DFT results

α-GaPO4 in P3121 (+2% biaxial strain in the (0001) plane) was studied in PBE, where its calculated band gap E_g equals 4.32 eV. In experiments on unstrained GaPO4 (P3121), the band gap is 7.1 eV.
Within r2SCAN, RuNiSi2 in P21 (-1% uniaxial strain along [010]) is found to have a d_max from Ni to its first coordination shell of 2.891 angstrom and a mean transverse strain ε_trans of 0.352 %.
PdCoGe₂ in Pmn2₁ (+1.5% [100] uniaxial strain) was studied in PBE, where its N(E) within ~0.2 eV of E_F equals 0.357 states/eV per atom.
Within SCAN, Al₃In₃P₃Sb₂As in Amm2 (remark: doubtful: it includes the strain energy of another functional's geometry) is found to have a relative energy E_rel (reference: Pmm2 ordering) of -7.153 meV per atom.
SnCs₄S₄ in P-43m was studied in r2SCAN (remark: doubtful: it includes the strain energy of another functional's geometry), where its formation enthalpy equals -1.20 eV atom⁻¹.
Within PBE, Ga₄In₃As₃Sb₄ in R3m is found to have a formation enthalpy of -0.18 eV atom⁻¹.
Within Vashishta (force field), SiO₂ (silica) in Pccn ((100) plane strained biaxially by +3%, remaining dimensions unchanged) is found to have an E_strained − E_unstrained of 6.751 meV per atom and an average in-plane stress (tensile positive) of 2.494 GPa.
AlBN₂ in P3m1 (pressure: 4 GPa) was studied in mBJ, where its calculated minimum direct band gap equals 6.133 eV.